DFT results

Hg2Zn5Se2Te5 in P1, triclinic; PBEsol+D3(BJ); computed largest spacing between adjacent energy levels near the Fermi level 0.355 eV; computed highest occupied to lowest unoccupied eigenvalue gap 0.355 eV
CsMg2Cd2As3 in Pmmm, orthorhombic; GGA-PBEsol; computed largest spacing between adjacent energy levels near the Fermi level 0.604 eV; computed highest occupied to lowest unoccupied eigenvalue gap 0.604 eV
In6Ga2TeSe7, sheet; HSE; computed largest spacing between adjacent energy levels near the Fermi level 2.255 eV; computed highest occupied to lowest unoccupied eigenvalue gap 2.255 eV
Mg6Cd9Bi2Se13 in P1, triclinic, near pair; HSE; computed largest spacing between adjacent energy levels near the Fermi level 1.194 eV; computed highest occupied to lowest unoccupied eigenvalue gap 1.194 eV
CdIn2GeO6 in R3, rhombohedral, neutral indium-on-germanium antisite defect (In_Ge), 40-atom simulation cell; HSE; computed largest spacing between adjacent energy levels near the Fermi level 2.459 eV; computed highest occupied to lowest unoccupied eigenvalue gap 0.000 eV; net spin magnetic moment per cell 1 μB; max. atomic spin moment ms 0.116 μB
InGa6P3As4 in P1, triclinic, neutral gallium monovacancy (V_Ga) (site 6 of 6), 28-atom simulation cell; GGA-PBEsol; computed largest spacing between adjacent energy levels near the Fermi level 0.635 eV; computed highest occupied to lowest unoccupied eigenvalue gap 0.000 eV
Tl3BS3 in P2_1/m, monoclinic; r2SCAN+rVV10; computed largest spacing between adjacent energy levels near the Fermi level 1.288 eV; computed highest occupied to lowest unoccupied eigenvalue gap 1.288 eV
KCeSiS4 in P2_1, monoclinic; EV93; computed largest spacing between adjacent energy levels near the Fermi level 1.767 eV; computed highest occupied to lowest unoccupied eigenvalue gap 0.431 eV [experimental value: band gap = 2.68 eV (powder, diffuse reflectance)]
chalcopyrite cadmium tin phosphide, selenium at the cadmium position (Se_Cd), dopant: Se, 12.5%; HISS; computed largest spacing between adjacent energy levels near the Fermi level 1.192 eV; computed highest occupied to lowest unoccupied eigenvalue gap 1.192 eV [experimental value: undoped CdSnP2 (chalcopyrite, I-42d): band gap = 1.17 eV (298 K, direct)]
ReO2F3 in P21/c; HSE; computed largest spacing between adjacent energy levels near the Fermi level 5.294 eV; computed highest occupied to lowest unoccupied eigenvalue gap 5.294 eV
Y2ScAlO6 in R-3, Ti substituting for Sc, 1 in 4; evGW0@r2SCAN; computed largest spacing between adjacent energy levels near the Fermi level 3.615 eV; computed highest occupied to lowest unoccupied eigenvalue gap 3.063 eV
Zn2PN3 in Cmc2_1, orthorhombic, platinum at the zinc position (Pt_Zn), 1/12 substitution; DD-r2SCANH+SOC; computed largest spacing between adjacent energy levels near the Fermi level 2.431 eV; computed highest occupied to lowest unoccupied eigenvalue gap 2.431 eV [experimental value: undoped Zn2PN3 (Cmc21): band gap = 4.2 eV (powder, N K-edge X-ray emission and absorption spectroscopy)]
2H-gallium(II) sulfide; GW (G₀W₀@r2SCAN); computed largest spacing between adjacent energy levels near the Fermi level 2.530 eV; computed highest occupied to lowest unoccupied eigenvalue gap 2.530 eV [experimental value: band gap = 2.5 eV]
YAgS2 in P2_12_12_1, orthorhombic, iodine at the sulfur position (I_S) (site 2 of 2), 1/16 substitution; HSE; computed largest spacing between adjacent energy levels near the Fermi level 2.259 eV; computed highest occupied to lowest unoccupied eigenvalue gap 0.000 eV
Ba2CdS3 in Pnma, orthorhombic; HSE; computed largest spacing between adjacent energy levels near the Fermi level 3.187 eV; computed highest occupied to lowest unoccupied eigenvalue gap 3.187 eV
Rb2KTlI4 in P2/m, monoclinic; r²SCAN; computed largest spacing between adjacent energy levels near the Fermi level 3.912 eV; computed highest occupied to lowest unoccupied eigenvalue gap 3.912 eV